Computed values

(010) AlAs$_5$Ga$_2$In$_2$ surface in Cm, d$_{slab}$ = 4.1 Å
functional: HSE06@PBE
calculated band gap: 2.3 eV

BFe$_2$ in I4/mcm
functional: DFT (PBEsol)
atomic volume: 9 Å³ per atom
measured: volume = 9.24 Å³/atom (diffraction)

Te$_2$Ti, titanium-site antimony (Sb$_{\mathrm{Ti}}$) in a sheet, with 25% antimony
functional: DFT-LDA
remark: doubtful
vacuum work function: 5.1 eV

H2NiO2 in P-3m1
functional: r2SCAN0
calculated widest gap in the density of states around E$_F$: 5.845 eV
calculated ε(lowest unoccupied) − ε(highest occupied): 5.845 eV
highest spin magnetic moment among all atomic sites: 1.771 μ_B
measured: band gap = 3.5 eV (powder, UV-Vis diffuse reflectance edge), ordered moment = 2 μB (beta, brucite type, powder, for Ni, neutron diffraction)

(110) CrFeRh$_2$ surface in Pmmm, d$_{slab}$ = 4.2 Å
functional: r2SCAN+rVV10
net spin moment: 1.7 μB per atom

Cu2SO4 in Fddd, sheet, 3 layers
functional: rVV10
ionisation energy: 5.4 eV

Ga$_2$In$_2$P$_3$Sb in Cmm2, neutral gallium antisite on the antimony site (Ga$_{\mathrm{Sb}}$), 32-atom supercell, referenced to the pure elements
functional: DFT (PBE)
remark: doubtful: it includes the strain energy of another functional's geometry
ΔE$_f$: 1.2 eV

LiAg2Ge in Fm-3m, (110) surface, 4.5 Å film
functional: DFT (PBEsol)
remark: doubtful: it includes the strain energy of another functional's geometry
specific surface energy: 0.8 J/m2

(100) γ′-AlCu$_3$ surface, d$_{slab}$ = 8.5 Å
functional: revPBE
density of states within about 0.2 eV of the Fermi energy: 0.396 states/eV per atom

CuI in P3m1, two-dimensional structure, 4 ML
functional: DFT-LDA
remark: doubtful
CBM depth below vacuum: 3.5 eV
measured: CuI (F-43m): electron affinity = 3 eV

open-framework Si (Si24), (001) surface, 12.7 Å film with H-terminated surfaces
functional: DFT (PBEsol)
CBM depth below vacuum: 3.9 eV

HfO$_4$Ti in P2$_1$/m, neutral interstitial fluorine (F$_{\mathrm{i}}$), 24-atom host supercell
functional: DFT (PBEsol)
maximum displacement of a host atom from its unrelaxed position: 0.472 Å